{"formula": "Rb2PdC2", "sg": "P-3m1, No. 164", "xc": "HSE06@PBE", "calculated smallest valence-to-conduction band gap at the same k-point [eV]": 2.524, "measured": "smallest direct gap = 2.77 eV (powder, diffuse reflectance)"}
{"formula": "YInAlN3", "sg": "Imm2, No. 44", "case": "at p = 16 GPa", "xc": "GLLB-SC", "calculated smallest valence-to-conduction band gap at the same k-point [eV]": 3.291}